First-principles data

| crystal | symmetry | system | theory | remark | result | measured |
|---|---|---|---|---|---|---|
| Zn3RuBa2As4 | C2/m, monoclinic | - | r²SCAN | - | ρ 6.40 g/cm3; decomposition energy ΔE_d (compound minus competing phases) 145 meV atom⁻¹; atomisation energy per atom 3.31 eV/atom; Fermi-level density of states 0.30 per eV per atom | - |
| Tl7NbSe2 | P-6m2, hexagonal | - | r²SCAN | - | computed band gap 0.0 eV | - |
| ThSnI | P4/nmm | - | r²SCAN | - | enthalpy of formation -0.7 eV/atom | - |
| calcium hexafluorozirconate | P4_2/m, tetragonal | - | r2SCAN+rVV10 | the crystal is unstable | reaction energy for hydrolysis to HF 0.78 eV per H₂O | - |
| Al2Cs5F11 | P4mm, tetragonal | - | r²SCAN | - | ρ 4.43 g/cm3; decomposition energy ΔE_d (compound minus competing phases) 73 meV atom⁻¹; atomisation energy per atom 4.51 eV/atom | - |
| MgLa2S4 | Pnma, orthorhombic | - | HSE06 | - | enthalpy of formation -2.1 eV/atom | - |
| Al2CaTe4 | I422, tetragonal | - | r2SCAN+rVV10 | - | net magnetization 0.0 μ_B/atom | - |
| cubic rubidium sulfide | - | - | PBE | - | volume per atom 40 Å³/atom | volume 37.31 Å³/atom (diffraction) |
| Ba2AuBi | Fm-3m | - | PBEsol, at 300 K with vibrations | - | mean atomic volume at room temperature from the PBEsol functional with lattice vibrations 35.11 Å³/atom | - |
| Hf3Fe4LuO12 | P1, triclinic | - | r2SCAN+U | - | enthalpy of formation -2.8 eV/atom | - |
| NeSn2O2 | I4/mmm, tetragonal | - | r2SCAN+rVV10 | - | volume per atom 21 Å³/atom | - |
| potassium hexafluoroyttrate | Fm-3m, cubic | - | HSE06 | - | computed direct gap E_g^dir 7.88 eV; ρ 2.62 g/cm3; decomposition energy ΔE_d (compound minus competing phases) 74 meV atom⁻¹ | - |
| MnCaSi2O6 | C2/c, monoclinic | - | r2SCAN+U | - | computed band gap 3.7 eV | - |
| RhBaSi | P2_13, cubic | - | r2SCAN+rVV10 | - | volume per atom 24 Å³/atom | - |
| SiH2Br2 | Cmc21 | - | r2SCAN+D4 | - | ρ 2.42 g/cm3; decomposition energy ΔE_d (compound minus competing phases) 14 meV atom⁻¹ | - |
| LuMoO4(OH) | P-1 | - | DD-r2SCANH with spin-orbit coupling | - | computed band gap 6.0 eV | - |
| zinc blende ZnS | - | - | PBE | - | enthalpy of formation -0.8 eV/atom | formation enthalpy -206 kJ/mol (sphalerite, 298 K) |
| cesium tetrachloromercurate | P2_1/m, monoclinic | - | r2SCAN+rVV10 | - | enthalpy of formation -1.7 eV/atom | - |
| TaSrF7 | P2_1/m, monoclinic | - | r²SCAN | - | computed direct gap E_g^dir 6.38 eV | - |
| Li2CrO3 | C2/c | - | r2SCAN+U | - | ρ 3.87 g/cm3; decomposition energy ΔE_d (compound minus competing phases) 49 meV atom⁻¹ | - |
| sodium iron trifluoride | Cmcm, orthorhombic | - | r2SCAN+U | - | computed direct gap E_g^dir 3.40 eV | - |
| Mn2MgGe | Cmcm, orthorhombic | - | r²SCAN | - | volume per atom 16 Å³/atom | - |
| Tl6GeI10 | P-31c, trigonal | - | r2SCAN+rVV10 | - | volume per atom 37 Å³/atom | - |
| lithium thioindate | Pm, monoclinic | - | an optimally tuned hybrid (PBE-based, with a spin-orbit correction) | - | computed lowest direct band gap minus fundamental band gap from the optimally tuned hybrid 0.00 eV | - |
| Sc2LiCl6 | P4_2/mnm, tetragonal | - | a test of r2SCAN's magnetic order (no splitting calculated) | - | average altermagnetic spin splitting (HSE06) 0.000 eV | - |
| bromine monochloride | Cmcm, orthorhombic | non-spin-polarized | r2SCAN+rVV10 | - | volume per atom 28 Å³/atom | - |
| TlCsF2 | C2/c, monoclinic | - | r2SCAN+rVV10 | - | ρ 6.57 g/cm3; decomposition energy ΔE_d (compound minus competing phases) 5 meV atom⁻¹; atomisation energy per atom 3.63 eV/atom | - |
| Bi2Ge7Te10 | R3m, rhombohedral | - | r2SCAN+rVV10 | - | volume per atom 29 Å³/atom | - |
| BeBaGe2Te6 | P1, triclinic | - | HSE06 | - | computed direct gap E_g^dir 1.46 eV | - |
| phosphorus | P6_3/mmc, hexagonal | - | optB86b-vdW | - | ρ 3.45 g/cm3; decomposition energy ΔE_d (compound minus competing phases) 144 meV atom⁻¹; Fermi-level density of states 0.34 per eV per atom | P (white, I-43m): density 1.823 g/cm³ (298 K) |
| Fe3Re2Nb2 | P6/mmm, hexagonal | - | r²SCAN | - | ρ 12.11 g/cm3; atomisation energy per atom 6.07 eV/atom; Fermi-level density of states 0.585 per eV per atom | - |
| hexagonal barium cobaltite | - | - | r2SCAN+U | - | enthalpy of formation -2.0 eV/atom | - |